Simulation summary

Mn8N, (111) film, with a thickness of about 8 Å; DFT-PBEsol (remark: doubtful); unit cell dimension a: 5.044 Å; average nearest-neighbor distance: 2.003 Å; vertical distance between the top and bottom atoms: 6.229 Å
Ti2Pt2InSb (I-42d, no. 122); DFT (r2SCAN); unit cell dimension a: 6.185 Å; length of lattice vector c: 12.41 Å
alpha-Ti3C2Si; DFT (r2SCAN); unit cell dimension a: 3.067 Å; length of lattice vector c: 17.68 Å; vs measured: a = 3.065, c = 17.635 Å (diffraction)
Yb3InC (Pm-3m, no. 221), Sn_In, site fraction 1/8; DFT (r2SCAN) (remark: doubtful); unit cell dimension a: 4.881 Å; mean distance between the dopant and its 12 nearest neighbours: 3.420 Å
B6P3AsSb2 (Cm, no. 8); DFT (r2SCAN); unit cell dimension a: 11.25 Å; lattice parameter b: 3.400 Å; length of lattice vector c: 9.677 Å
Zr2TiSiO8 (Cmm2), Nb substituting for Ti, 1 in 4; hybrid DFT (HSE06); unit cell dimension a: 6.505 Å; lattice parameter b: 6.563 Å; length of lattice vector c: 6.108 Å; mean distance between the dopant and its 6 nearest neighbours: 2.035 Å; change in cell volume per atom: 0.725 %
L21 TiCo2Al, Mo_Ti, site fraction 1/8; DFT (r2SCAN); unit cell dimension a: 5.812 Å; mean distance between the dopant and its 8 nearest neighbours: 2.501 Å; change in cell volume per atom: 0.639 %
Ag2Cu3NiSn2 (Pmm2, no. 25); DFT (r2SCAN); unit cell dimension a: 4.420 Å; lattice parameter b: 5.509 Å; length of lattice vector c: 5.056 Å
CuIrS2 (R-3m); DFT (r2SCAN); unit cell dimension a: 3.587 Å; length of lattice vector c: 19.81 Å; density ρ: 7.220 g/cc; average nearest-neighbor distance: 2.197 Å; smallest interatomic separation: 2.137 Å
TaNb5Mo6 (C2/m), Hf substituting for Nb (site 3 of 3), 1 in 10; DFT (r2SCAN); unit cell dimension a: 7.900 Å; lattice parameter b: 13.68 Å; length of lattice vector c: 4.561 Å; mean distance between the dopant and its 8 nearest neighbours: 2.828 Å; change in cell volume per atom: 0.609 %
Ti3CrC4 (R-3m, no. 166), Mo_Ti (site 2 of 2), site fraction 1/12; DFT-PBEsol; unit cell dimension a: 2.994 Å; length of lattice vector c: 29.11 Å; mean distance between the dopant and its 6 nearest neighbours: 2.133 Å; change in cell volume per atom: 0.149 %
FePt2Ni (P4/mmm), In substituting for Ni, 1 in 8; DFT (r2SCAN); unit cell dimension a: 3.885 Å; length of lattice vector c: 3.661 Å; mean distance between the dopant and its 12 nearest neighbours: 2.774 Å; change in cell volume per atom: 2.084 %
Li2CoGeS4 (Pc, no. 7), Al_Co, site fraction 1/4; DFT (r2SCAN); unit cell dimension a: 6.199 Å; lattice parameter b: 6.510 Å; length of lattice vector c: 9.996 Å; mean distance between the dopant and its 4 nearest neighbours: 2.269 Å; change in cell volume per atom: 0.057 %
In3GaTeSe3 (R3m); r2SCAN+D3(BJ); unit cell dimension a: 4.030 Å; length of lattice vector c: 50.70 Å
yttrium oxybromide (YOBr) (P4/nmm, no. 129); DFT-PBEsol; unit cell dimension a: 3.805 Å; length of lattice vector c: 8.383 Å; density ρ: 5.056 g/cc; average nearest-neighbor distance: 2.522 Å; mean Y–neighbor distance (4 nearest neighbors): 2.210 Å; vs measured: a = 3.838, c = 8.241 Å
InGaAsSb (P4mm), Ge substituting for As, 1 in 8; DFT (r2SCAN); unit cell dimension a: 3.850 Å; length of lattice vector c: 7.022 Å; mean distance between the dopant and its 5 nearest neighbours: 2.705 Å; change in cell volume per atom: -0.092 %
CoPd3Ni4 (C2/m, no. 12), Fe_Co, site fraction 1/4; DFT (r2SCAN); unit cell dimension a: 5.293 Å; lattice parameter b: 5.295 Å; length of lattice vector c: 7.564 Å; mean distance between the dopant and its 12 nearest neighbours: 2.575 Å; change in cell volume per atom: 0.189 %
karrooite (magnesium dititanate), S_O (next to 1 Mg and 3 Ti), site fraction 1/30; hybrid DFT (HSE06); unit cell dimension a: 3.798 Å; lattice parameter b: 9.744 Å; length of lattice vector c: 9.991 Å; mean distance between the dopant and its 4 nearest neighbours: 2.358 Å; change in cell volume per atom: 2.513 %
Sb4SeTe5 (Imm2, no. 44); DFT-PBEsol; unit cell dimension a: 4.328 Å; lattice parameter b: 6.172 Å; length of lattice vector c: 22.22 Å; density ρ: 6.737 g/cc; average nearest-neighbor distance: 3.024 Å; smallest interatomic separation: 2.934 Å
CaLaSe2 (I41/amd, no. 141), Br_Se, site fraction 1/16; DFT (r2SCAN); unit cell dimension a: 6.034 Å; length of lattice vector c: 12.04 Å; mean distance between the dopant and its 6 nearest neighbours: 3.111 Å; change in cell volume per atom: 0.128 %
IOF3 (P212121); r2SCAN+D3(BJ) (remark: doubtful); unit cell dimension a: 5.051 Å; lattice parameter b: 5.421 Å
copper metasilicate (CuSiO3) (Pmma, no. 51), Ge_O (2-fold site), site fraction 1/24; r2SCAN+D3(BJ) (remark: not the ground state); unit cell dimension a: 8.148 Å; lattice parameter b: 2.885 Å; length of lattice vector c: 5.058 Å; mean distance between the dopant and its 2 nearest neighbours: 2.296 Å; change in cell volume per atom: 5.751 %
Zr2NiCu (P21/m); DFT (r2SCAN); unit cell dimension a: 5.471 Å; lattice parameter b: 4.172 Å; length of lattice vector c: 6.510 Å; density ρ: 7.434 g/cc; average nearest-neighbor distance: 2.595 Å; conventional unit-cell parameter β: 113.7 deg
LaPdAl11 (C2/m, no. 12), Cu_Pd, site fraction 1/4; DFT (r2SCAN); unit cell dimension a: 5.234 Å; lattice parameter b: 12.78 Å; length of lattice vector c: 7.165 Å; mean distance between the dopant and its 10 nearest neighbours: 2.681 Å; change in cell volume per atom: -0.212 %